DFT results

[B3LYP] CdTiTeO6 (P312): bulk modulus = 118 GPa
[PET-OMAD-S (machine-learned potential)] TaMoPd2 intermetallic (Cmmm): bulk modulus = 248 GPa
[r2SCAN] CrVO4-type aluminium phosphate: bulk modulus = 138 GPa; vs experimental value: bulk modulus = 118 GPa
[PBEsol] YScHf intermetallic (I4mm): bulk modulus = 60 GPa
[PBEsol] NbRu3Si4 (R3): bulk modulus = 221 GPa
[PBEsol+SOC] MgZrAuAg intermetallic (F-43m): bulk modulus = 119 GPa
[PBEsol] CsAlSi (P-6m2): bulk modulus = 32 GPa
[PBEsol] palladium silicide (Pd2Si) (R-3m): bulk modulus = 178 GPa